First-principles data

Q: What does MACE-MPA-0 (machine-learned potential) give for calcium scandium tantalum oxide (Ca<sub>2</sub>ScTaO<sub>6</sub>) (#25)?
A: The shear modulus (Hill average) is 48.48 GPa, the Young's modulus (Hill average) is 125.7 GPa, the Poisson's ratio (Hill average) is 0.296, the longitudinal speed of sound in a polycrystal is 5.840 km/s, the transverse speed of sound in a polycrystal is 3.144 km/s and the elastic Debye temperature is 437.6 K.

Task: estimate the LDA (VWN) result for wurtzite boron nitride (remark: doubtful: it includes the strain energy of another functional's geometry).
Answer: energy relative to the P63/mmc structure -45.67 meV/atom

Task: estimate the GGA-PBE result for ZnMg<sub>2</sub>O<sub>3</sub> (P-6m2, #187) (uniaxial strain ∥ [1-100]: +1.2%).
Answer: lowest optical phonon at the zone centre (negative if imaginary) 101.3 cm⁻¹, mean electronic relative permittivity 3.548 and long-wavelength refractive index (mean over directions) 1.884

Q: What does r²SCAN give for smithsonite (zinc carbonate) (R-3c, #167)?
A: The lattice constant a is 4.650 Å, the lattice constant c is 14.96 Å, the density is 4.459 g/cm³ and the mean distance to the nearest neighbour is 1.449 Å.
Measurements on it find a = 4.651, c = 14.977 Å (smithsonite) and a density of 4.434 g/cm³ (hexagonal).

Q: What does PBE0@PBE give for Ge<sub>3</sub>Hf<sub>3</sub>N<sub>8</sub> (R3, #146)?
A: The calculated band gap is 2.9 eV.

Q: What does GGA-PBE give for GaW<sub>3</sub>N (Pm-3m, #221)?
A: The density of states within about 0.2 eV of the Fermi level is 0.504 states/eV per atom.

Q: What does HSE give for Ge4STe3 (Pm) (+2% uniaxial strain along [001]) (remark: doubtful: the step to a band edge, which was taken from another method's bands, may not hold here)?
A: The calculated band gap is 0.6 eV.

Q: What does GGA-PBE give for LiCuSi (P-62m)?
A: The density of states within about 0.2 eV of the Fermi level is 0.329 states/eV per atom.

Q: What does GGA-PBE give for V<sub>3</sub>Sc<sub>3</sub>N<sub>8</sub> (P-6, #174)?
A: The hole mass (harmonic mean over directions) is 1.260 m_e.

Task: estimate the PBE+D3(BJ) result for InAuSe<sub>2</sub> (P3m1, #156).
Answer: density of states within about 0.2 eV of the Fermi level 0.190 states/eV per atom

Q: What does HSE06@PBE give for TaY<sub>3</sub>O<sub>7</sub> (C222<sub>1</sub>, #20) (uniaxial strain ∥ [010]: -1%)?
A: The calculated smallest direct gap is 5.748 eV.

Task: estimate the SevenNet-l3i5 (machine-learned potential) result for GeSiO4 (Cmmm) (-0.8% biaxial strain in the (001) plane).
Answer: volume 9 Å³ per atom

Q: What does PET-OMat-S (machine-learned potential) give for scandium(III) selenide (Pnma, #62) ((100) in-plane biaxial strain of +2%, no out-of-plane cell relaxation)?
A: The energy relative to the unstrained cell is 7.948 meV/atom and the mean in-plane stress, positive in tension is 2.816 GPa.

Q: What does r²SCAN give for TaNS (C2/m, #12)?
A: The formation energy is -1.0 eV per atom.

Task: estimate the PET-OMat-S (machine-learned potential) result for PtIrSi<sub>2</sub> (Pmc2<sub>1</sub>, #26) (remark: without LO-TO splitting).
Answer: highest zone-center phonon frequency 424 cm⁻¹

Task: estimate the HSE06@PBE result for GaBP<sub>2</sub> (P3m1, #156) (uniaxial strain ∥ [0001]: +2%).
Answer: calculated smallest direct gap 1.873 eV

Task: estimate the SevenNet-l3i5 (machine-learned potential) result for Al<sub>5</sub>GaPAs<sub>5</sub> (P3m1, #156) (remark: without LO-TO splitting).
Answer: highest zone-center phonon frequency 317 cm⁻¹

Q: What does GGA-PBEsol give for AgNiY<sub>2</sub>Mg (Cmmm, #65) (ε<sub>biax</sub> = +4.5% in the (100) plane)?
A: The density of states within about 0.2 eV of the Fermi level is 0.831 states/eV per atom, the energy relative to the unstrained cell is 28.24 meV/atom and the mean in-plane stress, positive in tension is 4.110 GPa.

Task: estimate the r²SCAN+rVV10 result for InGaAl2N4 (P3m1) (remark: doubtful: it includes the strain energy of another functional's geometry).
Answer: formation energy -1.0 eV per atom

Q: What does LDA give for a sheet of ZrSnS4?
A: The ionization potential is 6.6 eV.

Task: estimate the PET-MAD-S 1.6 (machine-learned potential) result for hcp iridium.
Answer: elastic constant C44 99.82 GPa

Task: estimate the MACE-MPA-0 (machine-learned potential) result for BiSnSbTe<sub>4</sub> (I-4m2, #119).
Answer: lowest optical phonon at the zone centre (negative if imaginary) -103.5 cm⁻¹

Q: What does PET-MAD-S 1.6 (machine-learned potential) give for Sn<sub>3</sub>GeO<sub>8</sub> (Immm, #71) (uniaxial strain ∥ [010]: -0.75%)?
A: The volume is 11 Å³ per atom.

Q: What does GGA-PBE give for φ-In<sub>2</sub>Ag (ε<sub>biax</sub> = +1.2% in the (100) plane)?
A: The volume is 24 Å³ per atom.
As measured, unstrained In2Ag (I4/mcm) has a volume of 22.17 Å³/atom (diffraction).

Q: What does rev-vdW-DF2 give for Re<sub>2</sub>SeTe<sub>3</sub> (P3m1, #156)?
A: The density of states within about 0.2 eV of the Fermi level is 0.939 states/eV per atom, the spin polarisation near the Fermi level is 11.90 % and the largest spin moment on one atom is 0.519 μB.

Q: What does GW (G0W0 from PBE) give for anatase titanium dioxide (+3% shear, axes [110] and [001])?
A: The calculated band gap is 3.6 eV.
Measurements on unstrained TiO2 (anatase, I41/amd) find a band gap of 3.15 eV.

Task: estimate the GGA-PBE result for AlGaN<sub>2</sub> (P3m1, #156) (ε<sub>biax</sub> = +3% in the (0001) plane).
Answer: volume 12 Å³ per atom

Task: estimate the r²SCAN result for barium monoferrite (Fe<sub>2</sub>BaS<sub>4</sub>) (I4/m, #87).
Answer: hole mass (harmonic mean over directions) 1.811 m_e and largest spin moment on one atom 3.245 μB

Q: What does GGA-PBE give for Cd<sub>2</sub>SSe (R-3m, #166)?
A: The formation energy is -0.5 eV per atom.

Task: estimate the PET-OMat-S (machine-learned potential) result for Ta3MoVC5 (R3m).
Answer: volume 11 Å³ per atom

Task: estimate the LDA result for Sr<sub>5</sub>As<sub>3</sub>H (P6<sub>3</sub>/mcm, #193).
Answer: hole mass (harmonic mean over directions) 0.206 m_e

Q: What does GGA-PBEsol give for SiPb (P63/mmc)?
A: The volume is 24 Å³ per atom.